Calculated properties

CsCuF4 (I4/mcm) was studied in HSE06, where its magnetization M equals 0.0 μB per atom.
Within r²SCAN+rVV10, K2Pt3 (P6_3/mmc) is found to have a largest local moment of 0.31 μB, a magnetization of 0.00 T, an absolute DOS spin polarization at EF of 0.0 % and a FM stabilisation energy against the most favourable competing order of -1 meV per magnetic atom.
Within r²SCAN+D4, CuTaTe2Se (Pnma) is found to have a formation enthalpy of -0.4 eV/atom.
LiTlCl2 (I4/mcm) was studied in r²SCAN+rVV10, where its density equals 5.00 g cm⁻³, its energy above the lowest-energy combination of other phases equals 40 meV/atom and its E_coh equals 3.28 eV/atom.
Experimentally, BiSCl (Pnma) has a band gap of 1.89 eV (experimental value quoted from Springer Materials). Within HSE06, demicheleite-(Cl) (BiSCl) is found to have a calculated smallest direct gap of 2.58 eV.
Lu3Pd2PtP3 (Amm2) was studied in r²SCAN, where its atomic volume equals 17 Å^3/atom.
Within GGA-PBE, CeCoSi2 (Cmcm) is found to have a formation enthalpy of -0.8 eV/atom.
Within r²SCAN+rVV10, LiFeScS3 (P6322) is found to have a density of 3.36 g cm⁻³, an energy above the lowest-energy combination of other phases of 55 meV/atom and an E_coh of 4.81 eV/atom.
Within r²SCAN, VMo2Si6 (I4/mmm) (no spin) is found to have a K0 of 208 GPa.
Within a learned potential, on a structure that the potential relaxed and DFT didn't, CuSi2N3 (Cmc2_1) is found to have a V_MLIP (MLIP-relaxed geometry, not DFT-relaxed) of 9.82 Å^3/atom, a MLFF formation energy E_form of the MLFF-optimised structure without DFT re-optimisation of -0.869 eV/atom and an energy relative to competing phases from a machine-learning potential, on a geometry optimized with the potential but not with DFT of 106 meV/atom.
TiTa2Be2 (P4/mbm) was studied in r²SCAN, where its atomic volume equals 14 Å^3/atom.
Within r²SCAN, CsRb2(BF4)F2 (P-4m2) is found to have an atomic volume of 22 Å^3/atom.
K2BiAs (P2_12_12_1) was studied in r²SCAN+rVV10, where its atomic volume equals 35 Å^3/atom.
Within GGA-PBE, TlAlTe2 (I-4m2) is found to have a density of 6.10 g cm⁻³, an energy above the lowest-energy combination of other phases of 71 meV/atom and an E_coh of 2.96 eV/atom.
VBO4 (I-4) was studied in GGA-PBE, where its density equals 2.28 g cm⁻³, its energy above the lowest-energy combination of other phases equals -23 meV/atom and its E_coh equals 6.38 eV/atom.
Within r²SCAN+U, Cs3FeO4 (Cmm2) is found to have a formation enthalpy of -1.4 eV/atom.
NdVO4 (I4_1/amd) was studied in r²SCAN (remark: 4f moments left out), where its magnetization M equals 0.0 μB per atom.
Within r²SCAN, LaOsN3 (R-3c) is found to have a density of 10.20 g cm⁻³, an E_coh of 5.81 eV/atom and a density of states at the Fermi level of 0.36 per eV per atom.
As measured, MoB (I41/amd) has a Young's modulus of 345 GPa (α, 298 K). MoB (I4_1/amd) was studied in GGA-PBE, where its shear modulus μ equals 203 GPa and its Young's modulus E equals 501 GPa.
Cs3MgBr4Cl (I4/mcm) was studied in r²SCAN+rVV10, where its formation enthalpy equals -2.0 eV/atom.
In the lab, KFeO2 (Pbca) shows a formation enthalpy of -691 kJ/mol (298 K, thermochemical tables). Within r²SCAN+U, KFeO2 (P3_221) is found to have a formation enthalpy of -1.8 eV/atom.
Within r²SCAN+U, Cs2NiO3 (P-1) is found to have a largest local moment of 1.13 μB, a magnetization of 0.00 T and a FM stabilisation energy against the most favourable competing order of -1 meV per magnetic atom.
Y2Hf5O13 (P1) was studied in GGA-PBE, where its magnetization M equals 0.0 μB per atom.
Within r²SCAN, LuPdSn (P-62m) is found to have a formation enthalpy of -0.9 eV/atom.
Na6PdI8 (Fm-3m) was studied in r²SCAN+rVV10, where its atomic volume equals 34 Å^3/atom.
SrCa5P4 (P-3m1) (start: r²SCAN) was studied in GW (G₀W₀@r²SCAN), where its calculated band-gap energy equals 2.8 eV.
LaPd3O4 (Pm-3n) was studied in r²SCAN, where its density equals 8.38 g cm⁻³, its energy above the lowest-energy combination of other phases equals 31 meV/atom, its E_coh equals 4.99 eV/atom and its density of states at the Fermi level equals 0.39 per eV per atom.
ZrMn2 (P6_3/mmc) (double counting: fixed, kelvin: 600) was studied in PBEsol+DMFT at 600 K with a fixed double counting, paramagnetic, where its charge gap of the paramagnetic DMFT solution equals 0.0 eV, its effective mass enhancement from dynamical mean-field theory equals 3.6, its DMFT Sommerfeld coefficient Cel/T per formula unit equals 51.5 mJ/(mol K²), its largest PM-state long-lived site magnetic moment along one axis calculated with DMFT equals 2.0 μB and its largest instantaneous local magnetic moment along one axis from DMFT equals 2.83 μB.
Within r²SCAN+U, Sr2AlUO6 (Fm-3m) is found to have a formation enthalpy of -3.4 eV/atom.
Within r²SCAN+rVV10, Ge3As4Te2 (P-3m1) is found to have a formation enthalpy of 0.1 eV/atom.
Within r²SCAN+rVV10, HgNi2Te3 (P-3m1) is found to have a formation enthalpy of -0.2 eV/atom.
CaMnO3 (R-3) was studied in r²SCAN, where its atomic volume equals 11 Å^3/atom.